crystal	symmetry	system	theory	remark	result	measured
Co₂NiCl₅Br	Cm	-	rev-vdW-DF2	-	mean atomic volume 20.5 Å^3/atom	-
MoSeTe	P-3m1	sheet, 4 layers	PET-OMat-S+D3(BJ) (machine-learned potential)	-	cleaving energy 0.63 J/m²	-
VTaC2	I41/amd	W substituting for Ta, 1 in 8	PET-OMat-S (machine-learned potential)	-	substitution energy E_sub 1.35 eV	-
TaFeBi	F-43m	-	r2SCAN meta-GGA	-	mean atomic volume 18.4 Å^3/atom	-
CrAsSe₄	P2/m	two-dimensional (2D) nanosheet, thickness of 2 layers	rev-vdW-DF2	-	net spin moment 0.31 μB/atom	-
Si₂GeO₆	C2	neutral O interstitial (Oᵢ), 36-atom supercell	HSE06@PBE	-	calculated largest spacing between adjacent energy levels near the Fermi level 5.791 eV; calculated occupied-unoccupied gap 5.791 eV	-
GaBAs₂	P-4m2	Si atom occupying a B lattice site (Si_{B}), sublattice concentration 1/8	DFT-LDA	doubtful	total spin magnetic moment of the cell 0.000 μB; largest local spin magnetic moment μ_spin 0.000 μB	-
PbCdSe₂	P4/mmm	-	DFT-LDA	-	mean atomic volume 24.6 Å^3/atom	-
MgZn₂O₃	P-3m1	neutral Zn vacancy defect (Vac_{Zn}), in-plane biaxial strain of +3%, (0001) orientation (pseudocubic {111}), 24-atom simulation cell, elemental phases as reference	PBE+D3(BJ)	-	energy of formation 4.83 eV	-
zinc-blende AlP	F-43m	(1 1 0) surface plane, thickness t = 17.5 Å	HSE06@PBE	-	calculated bandgap energy 1.89 eV	bulk AlP (F-43m): band gap 2.45 eV (300 K, indirect)
WPtS3Te	P3m1	neutral S-on-Pt antisite, 24-atom cell	rev-vdW-DF2	-	avg. 1NN radial relaxation around the defect (+ outward, − inward) 0.056 Å; largest displacement of a host atom 0.067 Å	-
Mg4SSe3	R3m	(11-20) surface, 10.3 Å film	SCAN	-	EA 2.98 eV	-
Y₃Sc₂InN₆	Pm	-	HSEsol	-	calculated largest spacing between adjacent energy levels near the Fermi level 1.516 eV; calculated occupied-unoccupied gap 1.516 eV	-
NbIrGe	Pnma	-	DFT (PBE)	-	unit cell dimension a 6.502 Å; b lattice parameter 3.923 Å; c 7.460 Å; theoretical density 12.49 g/cm^3; mean nearest-neighbour distance 2.550 Å; separation of the closest pair of atoms 2.469 Å	a = 6.455, b = 3.892, c = 7.411 Å (diffraction, on the paper's own axes)
Ge₄TeSe₃	R3m	-	optB88-vdW	doubtful	calculated bandgap energy 0.44 eV	-
In₂GaAlAs₄	R3m	neutral antisite Al on the As sublattice (Al_{As}) (next to 1 Ga and 3 In), 32-atom supercell	BLYP	doubtful	total spin magnetic moment of the cell 0.201 μB; largest local spin magnetic moment μ_spin 0.014 μB	-
TaWMo₂S₅Se₃	Pm	-	PET-OMAD-S (machine-learned potential)	doubtful: it includes the strain energy of another functional's geometry	ΔH_mix relative to W₂Mo₂S₅Se₃ (Pm) and Ta₂Mo₂S₅Se₃ (Pm) 5.526 meV atom⁻¹	-
PtSSe	-	sheet	DFT (PBEsol)	-	N(E) within ~0.4 eV of E_F 0.005 states/eV per atom	-
RuGe	Pm-3m	(1 1 0) surface plane, thickness t = 4.2 Å	r2SCAN meta-GGA	-	surface energy per unit area 1.50 J/m²	-
Ti2CN	Pmmn	(100) surface, 4.5 Å film	DFT (PBEsol)	-	workfunction 3.79 eV	-
B20 MnSi	-	-	MACE-MPA-0 (machine-learned potential)	-	mean atomic volume 11.8 Å^3/atom	volume 11.84 Å³/atom (diffraction)
inverse perovskite Sc₃InC	-	-	PET-OMAD-S (machine-learned potential)	-	mean atomic volume 18.3 Å^3/atom	-
MoReS₄	Pm	two-dimensional (2D) nanosheet, thickness of 2 layers	WC	-	workfunction 4.55 eV	-
In₂SeS	P-6m2	Si atom occupying an In lattice site (Si_{In}) (next to 1 In and 3 Se), doped with 25% silicon and biaxially strained by +0.8% in the (0001) plane	HSE06 hybrid DFT	doubtful: the step to a band edge, which was taken from another method's bands, may not hold here	calculated occupied-unoccupied gap 0.000 eV	-